First-principles data

cubic K2TeBr6, uniaxial strain ∥ [001]: -2% by GW (G₀W₀@r²SCAN) → theoretical smallest direct gap 3.757 eV
intermetallic AuCuZn2 in Pmmn, (001) plane strained biaxially by -2.4% by HSEsol → average volume per atom 14 A^3/atom; vs expt.: unstrained AuCuZn2 (Fm-3m): volume 14.38 Å³/atom (diffraction)